Computed values

compound & symmetry & case & theory & result & measured \\
\hline
D03 Fe$_3$Ga & - & - & MACE-MPA-0 (machine-learned potential) & volume 12 Å³/atom & Fe3Ga (Pm-3m): volume 12.45 Å³/atom (diffraction) \\
MoO$_3$-II & P2$_1$/m & two-dimensional (2D) nanosheet, layer number N = 1 & rVV10 & cleavage energy 0.4 J/m2 & - \\